C2H6NaO3PSe (P21/c): calculated and measured properties

Volume
- calculated, r2SCAN+rVV10: 11.2 Å³/atom
- lab: 12.17 Å³/atom (233 K, diffraction)